First-principles data

compound, symmetry, theory, volume per atom [Å³ per atom], lab value
Ba1 O8 V3, P-1, r2SCAN+U, 13, -
dittmarite-type NH4NiPO4·H2O, -, r2SCAN+U+rVV10, 8, -
As1 Cu1 Li2, P63/mmc, r²SCAN, 15, -
Ca3 Cr1 N3, Cmcm, r²SCAN, 15, volume = 15.72 Å³/atom (diffraction)
PrOBr, P4/nmm, r2SCAN+rVV10, 21, "volume = 20.59 Å³/atom (293 K, diffraction)"
Br9 Cs3 Tb2, R-3c, r2SCAN+rVV10, 36, volume = 36.05 Å³/atom (diffraction)
Cl1 O1 V1, Pmmn, r2SCAN+U+rVV10, 16, volume = 16.44 Å³/atom (diffraction)
Tl2MnF5·H2O, Cmcm, r2SCAN+U+rVV10, 14, -
La1 Ni1 P1, P63/mmc, r²SCAN, 19, -
Ag7 In1, Fm-3m, r²SCAN, 18, -
MgSe, R3m, r2SCAN+rVV10, 26, -
C2 Ca1 N2 O2, R3c, r²SCAN, 11, -
O12 Ru2 Sr6 Ti1, C2/m, r²SCAN, 14, -
alpha-CdIn2Se4, -, r2SCAN+rVV10, 29, -
Mo1 O6 Sr4, C2/c, r2SCAN+U, 15, -
Ba3 F8 Sr1, I4/mmm, r²SCAN, 19, -
Lu2MoO6, I-42m, r²SCAN, 13, -
K2NiF4-type K2FeF4, -, r2SCAN+U, 16, -
Cu2ZrSeS2, C2/m, r²SCAN, 20, -
Mo1 Te2, P-6m2, r2SCAN+rVV10, 28, Mo1 Te2 (P63/mmc): volume = 24.96 Å³/atom (diffraction)
La5 O12 V2, C2, r2SCAN+U, 15, -
Ce1 Li8 O6, R-3, r²SCAN, 10, -
H1 Li1 O4 S1, P21/c, r2SCAN+rVV10, 11, -
Pr5Ru2O12, C2/m, r²SCAN, 15, -